* Sn₄P₅ in No. 12: SevenNet-l3i5 (machine-learned potential) (remark: doubtful: it relaxed to a cell whose proportions differ from the given one's by over 8%) mean atomic volume 23.7 A^3/atom
* KLaSn₂O₆ in No. 123, -2.4% uniaxial strain along [100]: SCAN energy relative to the unstrained structure 7.123 meV per atom, applied uniaxial stress (σ > 0 for tension) -7.068 GPa
* PbSiO3 in Pmmn, on the lattice of PbCO3: LDA (remark: doubtful) effective mass of electrons 0.84 m0
* Ge₂PbCl₇F in No. 8: rev-vdW-DF2 ΔE_f -1.18 eV/atom
* CrB-type manganese monoboride, -0.8% biaxial strain in the (010) plane: HSE06 magnetization M 1.23 Bohr magnetons per atom; vs measured: unstrained MnB (Cmcm): saturation moment per atom 0.77 μB (10 K, vibrating-sample magnetometry)
* La2AlLuO6 in Pm, -1% uniaxial strain along [001]: WC effective mass of electrons 0.55 m0
* Li₂SnGeSe₄ in No. 121: r2SCAN lowest zone-center optical phonon frequency (negative if imaginary) -81.32 cm⁻¹
* Cs3VO4 in Imm2: PBEsol mean atomic volume 23.3 A^3/atom